Simulation summary

ordered Ga0.5Al0.5N (P3m1, trigonal) by HSE06@PBE → calculated lowest direct band-gap energy E_dir 3.875 eV
Ti2NbN3 (I4/mmm), (001) surface, 19.2 Å film by DFT (PBEsol) → surface energy 1.58 J/m^2
ordered Sn0.25Si0.75 (R3m, rhombohedral), (11-20)-oriented surface, H-capped slab of thickness 8.1 Å by DFT-LDA → electron affinity 3.74 eV
GaInO3 (Cm, monoclinic), neutral indium monovacancy (4-fold site), 30-atom cell, μ_i = μ_i(pure element) by PBE+D3 (remark: doubtful: it includes the strain energy of another functional's geometry) → energy of formation 7.11 eV
ordered Ga0.25Al0.75P0.25Sb0.75 (Cm, monoclinic), (010)-oriented surface, 8.5 Å thick film by DFT (PBEsol) → average nearest-neighbor distance 2.505 Å, vertical distance between the film's topmost and bottommost nuclei 7.306 Å, closest atom–atom distance 2.339 Å
Ni9Pt2Mn (P2/m, monoclinic), neutral platinum monovacancy, 24-atom cell, μ_i = μ_i(pure element) by DFT (PBEsol) → energy of formation 2.13 eV
SnGe (Pmma) by DFT-LDA → mean atomic volume 27.3 Å^3/atom
anti-NiAs-type niobium nitride, (10-10)-oriented surface, 10.2 Å thick film by rVV10 (remark: doubtful: it includes the strain energy of another functional's geometry) → surface energy 2.42 J/m^2
InBP2 (R3m, rhombohedral), selenium on the phosphorus site (4-fold site), 1 in every 14 substituted by vdW-DF (remark: doubtful) → N(E) within ~0.4 eV of E_F 0.157 states/eV per atom
In6Se5S (Cm) by DFT-LDA (remark: doubtful: it includes the strain energy of another functional's geometry) → formation energy per atom -0.53 eV per atom
AuPdNi2 (Pmm2, orthorhombic) by DFT (PBE) (remark: doubtful: the average over energy may be far from the value at the Fermi level itself, and can even change the other way) → N(E) within ~0.4 eV of E_F 1.442 states/eV per atom, spin polarization near the Fermi level -65.14 %
SnHf2S5O, two-dimensional crystal by DFT (PBE) → effective mass of electrons 0.39 m0
BiF3 (Pnma), (010) surface, 10.8 Å film by PBE+D3 → E_vac − E_VBM 8.53 eV
cobalt (Fm-3m, cubic) by DFT (PBE) → DOS at E_F 1.163 states/eV per atom, average v_F 3.809 10⁵ m/s, spin polarization near the Fermi level -74.72 %, largest on-site spin moment 1.674 μB [lab value: Co (cubic close-packed (fcc), nanocrystalline, Fm-3m): ordered moment = 1.8 μB (film, 21.6 nm, for Co, 300 K, SQUID magnetometry)]
Mo6W (C2/m, monoclinic) by PET-OMAD-S (machine-learned potential) → lowest zone-center optical phonon frequency (negative if imaginary) 104.4 cm-1
HfTiO4 (C2/m), (100) surface, 18.3 Å film by B3LYP → calculated lowest direct band-gap energy E_dir 4.078 eV
Be2CaGe2 (P4/nmm, tetragonal) by SevenNet-0 (machine-learned potential) → formation energy per atom -0.29 eV per atom
Ga2CO (R3m) by DFT (PBE) → N(E) within ~0.2 eV of E_F 0.126 states/eV per atom
CoNiCu (I4mm) by PET-OMat-S (machine-learned potential) → formation energy per atom 0.06 eV per atom
GaAl3Sb2As2 (Amm2), neutral As-on-Al antisite (site 2 of 2), 32-atom cell, from the pure elements by DFT (PBE) (remark: doubtful: it includes the strain energy of another functional's geometry) → energy of formation 1.81 eV
InPt5As (P4/mmm, tetragonal), neutral arsenic-on-indium antisite, 28-atom supercell by DFT (PBE) → average outward movement of the atoms coordinating the defect site -0.016 Å, largest atomic shift in the host crystal 0.026 Å
ordered MoSSe0.5Te0.5 (P3m1, trigonal), phosphorus on the selenium site, 1 in every 4 substituted by DFT-LDA (remark: doubtful: it includes the strain energy of another functional's geometry) → substitutional energy 0.92 eV
MoSiC2 (P3m1, trigonal), niobium on the molybdenum site, 25% Nb doping by WC → N(E) within ~0.4 eV of E_F 0.305 states/eV per atom
TaLuLaAsO8 (Cm, monoclinic) by DFT (PBEsol) (remark: doubtful) → hole eff. mass (directional harmonic avg.) 3.528 m0
rock-salt tantalum carbide, nitrogen on the carbon site, 1 in every 16 substituted by PET-OMat-S (machine-learned potential) → substitutional energy -0.81 eV
InLuLi2 (Fm-3m, cubic), (110)-oriented surface, 9.6 Å thick film by DFT (PBE) → E_vac − E_F 3.20 eV
tellurium monoiodide, selenium on the iodine site (2-fold site) in a sheet, 1 in every 16 substituted by PBEsol+D3 → E_vac − E_F 5.35 eV
Ga2AuBi3 (P6/mmm), (11-20) surface, 5.4 Å film by DFT (PBEsol) → surface energy 0.36 J/m^2
yttrium oxide (R-3c, rhombohedral), neutral hydrogen at an interstitial site, 30-atom supercell by r2SCAN meta-GGA → M_tot per cell 1 μB, largest on-site spin moment 0.188 μB
aluminum chloride (C2/m, monoclinic), two-dimensional crystal, 2-layer slab by PBE0@PBE → E_vac − E_VBM 9.21 eV
HfTa3WC5 (Imm2) by DFT (PBEsol) → mean Hf–neighbor distance (6 nearest neighbors) 2.254 Å
ilmenite nickel titanate, aluminum on the nickel site, 1 in every 8 substituted by r2SCAN meta-GGA → substitutional energy -3.60 eV